crystal & symmetry & theory & volume per atom [A^3/atom] & experimental value \\
\hline
Sr$_2$CuTaO$_6$ & I4/m, tetragonal & HSE06 & 12 & - \\
Sc3IrPt2Sn3 & P-62m & r2SCAN & 19 & - \\
U$_2$CrMn$_3$ & Ama2, orthorhombic & PBE & 14 & - \\
VWC2 & P63/mmc & r2SCAN & 10 & - \\
ScCuSn & R3m, rhombohedral & r2SCAN & 19 & - \\
orthorhombic lanthanum scandate & Pnma, orthorhombic & r²SCANh & 13 & volume 13.31 Å³/atom (diffraction) \\
FeCoAs4 & P2/m & r2SCAN & 15 & - \\
potassium calcium carbonate fluoride & P-6m2, hexagonal & HSE06 & 14 & volume 14.32 Å³/atom (293 K, diffraction) \\
Sr$_2$BC$_2$N$_2$(CN) & P-1, triclinic & r2SCAN & 16 & - \\
EuPO$_3$F & P2$_1$/m, monoclinic & r²SCAN+rVV10 & 13 & - \\
CeNb$_3$O$_9$ & Cmmm, orthorhombic & r2SCAN & 14 & - \\
Li$_2$MnF$_4$ & Fd-3m, cubic & r²SCAN+U & 11 & - \\